DFT results

| Crystal | Space group | System | Method | Result | expt. |
|---|---|---|---|---|---|
| zinc scandium niobium oxide ZnSc5Nb6O24 | P-1, no. 2 | - | DFT-r2SCAN | volumetric mass density 4.87 g/cc; ΔE vs. competing phases 38 meV per atom; E_coh 6.71 eV/atom | - |
| actinium gallium nitride Ac2GaN3 | Cmcm, no. 63 | - | r2SCAN+rVV10 | net magnetic moment μ 0.00 Bohr magnetons per atom | - |
| Sr3TeS2 | Immm, no. 71 | - | DFT-HSE06 | theoretical direct band gap 3.00 eV; theoretical band gap with SOC 2.52 eV | - |
| Ni(NO3)2 | R-3, no. 148 | - | r2SCAN+U+rVV10 | B_0 27 GPa | - |
| Ba3SnSi3Se | Pnma | - | r2SCAN+rVV10 | volumetric mass density 4.46 g/cc; ΔE vs. competing phases 51 meV per atom; E_coh 4.36 eV/atom | - |
| tin germanide SnGe2 | P-3m1, no. 164 | - | DFT-r2SCAN | B_0 58 GPa | - |
| TiNbN2 | I41/amd | - | DFT-r2SCAN | enthalpy of formation -1.53 eV/atom | - |
| Zr3C2Te | P63/mmc | - | DFT-r2SCAN | shear modulus G 111 GPa; modulus of elasticity 271 GPa | - |
| platinum telluride Pt18Te17 | Cm, no. 8 | - | r2SCAN+rVV10 | volumetric mass density 11.52 g/cc; ΔE vs. competing phases 47 meV per atom; E_coh 4.67 eV/atom; density of states at the Fermi level 0.45 per eV per atom | - |
| Rb3BO3 | P21/c, no. 14 | - | DFT-HSE06 | theoretical direct band gap 4.18 eV; theoretical band gap with SOC 4.18 eV | - |
| lithium magnesium tin selenide Li2MgSnSe4 | P2/m, no. 10 | - | r2SCAN+rVV10 | volume 20.7 Å³/atom | - |
| gadolinium copper oxide GdCuO3 | R-3c, no. 167 | - | DFT-r2SCAN | largest local moment 6.86 Bohr magnetons; saturation magnetisation μ_0M_s 0.00 T; ferromagnetic stabilization energy relative to the lowest competing magnetic order -62 meV per magnetic atom | - |
| Ba3CaMgSi2N6 | P-1, no. 2 | - | DFT-r2SCAN | shear modulus G 35 GPa; modulus of elasticity 92 GPa | - |
| In3AsSe6 | P-1, no. 2 | - | DD-r2SCANH with spin-orbit coupling | minimum direct energy gap less the fundamental gap with the dielectric-dependent hybrid DD-r²SCANH 0.51 eV | - |
| Sr10PbBi4HfO24 | P-1, no. 2 | - | DFT-r2SCAN | ΔE vs. competing phases 6 meV per atom; E_coh 4.96 eV/atom | - |
| CaLaGe3 | Fmmm | - | DFT-r2SCAN | net magnetic moment μ 0.00 Bohr magnetons per atom | - |
| RbKCuVSe4 | P2/c | - | DFT-HSE06 | theoretical direct band gap 2.02 eV | - |
| SeO2 | Pna21, no. 33 | - | r2SCAN+rVV10 | volumetric mass density 4.05 g/cc; ΔE vs. competing phases 46 meV per atom; E_coh 3.51 eV/atom | SeO2 (selenolite, P42/mbc): density = 4.162 g/cm³ |
| Sr4GeTe2 | I-42d, no. 122 | (112) slab | r2SCAN+rVV10 | γ_surf 0.69 J/m² | - |
| TlMg5Cd2AlSe8 | P21/m, no. 11 | - | DFT-r2SCAN | volumetric mass density 4.35 g/cc; E_coh 3.27 eV/atom | - |
| ReCo8 | I4/mmm | - | DFT-r2SCAN | B_0 217 GPa | - |
| WMo | Cmmm | dilute U solute | DFT-r2SCAN | dissolution energy of uranium 1.46 eV; heat of solution of uranium at its solubility limit 1.46 eV; misfit volume of U 3.5 Å3; solute–vacancy binding energy of uranium 0.84 eV | - |
| Bi2SiO5 | Cmc21, no. 36 | - | DFT-HSE06 | theoretical direct band gap 4.02 eV; theoretical band gap with SOC 3.68 eV | - |
| barium zirconium titanium sulfide Ba2ZrTiS6 | Pc, no. 7 | - | DFT-r2SCAN | enthalpy of formation -2.02 eV/atom | - |
| niobium manganese silicide Nb3Mn2Si3 | Cmcm, no. 63 | - | DFT-r2SCAN | shear modulus G 104 GPa; modulus of elasticity 259 GPa | - |
| SnTe3O8 | Ia-3, no. 206 | - | DFT-HSE06 | volume 15.2 Å³/atom | volume = 14.42 Å³/atom (diffraction) |
| niobium germanide NbGe2 | I4/mmm, no. 139 | O at an interstitial site (O_i) | DFT-r2SCAN | Δμ_tot of the cell upon incorporation of a single O atom 0.00 Bohr magnetons | - |
| lead iridium oxide Pb5Ir3O14 | R-3m, no. 166 | - | DFT-r2SCAN | volumetric mass density 10.62 g/cc; ΔE vs. competing phases 20 meV per atom; E_coh 4.48 eV/atom; density of states at the Fermi level 0.23 per eV per atom | - |
| Co2IrPd4 intermetallic | Amm2, no. 38 | - | DFT-r2SCAN | enthalpy of formation 0.08 eV/atom | - |
| Sr3Ga3Ge2TaO14 | P321, no. 150 | - | DFT-HSE06 | theoretical band gap E_g 5.34 eV | - |
| lanthanum bismuth oxide La5Bi3O12 | P212121, no. 19 | - | r2SCAN+U | net magnetic moment μ 0.00 Bohr magnetons per atom | - |
| indium aluminum telluride InAlTe2 | I4/mcm, no. 140 | - | DFT-r2SCAN | volumetric mass density 5.26 g/cc; ΔE vs. competing phases 9 meV per atom; E_coh 3.10 eV/atom | - |